Simulation summary

HSE06 gives Ba₂RuAgC in P4/mmm, no. 123 a calculated energy gap of 0.00 eV.
In experiments on MgSe (zinc blende, F-43m), the band gap is 4.05 eV (300 K). DSH predicts that magnesium selenide in P4₂/mnm, no. 136 has a calculated energy gap of 4.57 eV.
When Zr2Fe (I4/mcm) is measured, the band gap is 0 eV (a metal, no gap). vdW-DF3-opt2 predicts that tetragonal Zr₂Fe has a calculated energy gap of 0.00 eV.
HSE06 gives K₂MnCl₄Br₂ in I4/mmm, no. 139 a calculated energy gap of 1.35 eV.
r2SCAN predicts that Ti₂Nb₂Ru in I4/mmm, no. 139 has a calculated energy gap of 0.00 eV.
HSE06 predicts that Na₂Ag₂Al in Immm, no. 71 has a calculated energy gap of 0.00 eV.
BEEF-vdW gives Fr2MoCuI6 in Fm-3m (at 1.5 GPa) (remark: not the ground state) a calculated energy gap of 0.20 eV.
HSE06 gives Mo2Cr3Fe in R-3m (-3% uniaxial strain along [11-20]) a calculated energy gap of 0.00 eV.
HSE06 predicts that delafossite LaCuO₂ (uniaxially strained by +3% along [112̄0]) has a calculated energy gap of 3.75 eV.
HSE06 gives GaAlNP in P3m1, no. 156 a calculated energy gap of 0.00 eV.
evGW0@r2SCAN gives KNa₂N₉ in C2/m, no. 12 a calculated energy gap of 7.61 eV.
HSE06 predicts that 1T-silicon ditelluride (under biaxial strain of +2.4% in the (0001) plane) has a calculated energy gap of 0.00 eV.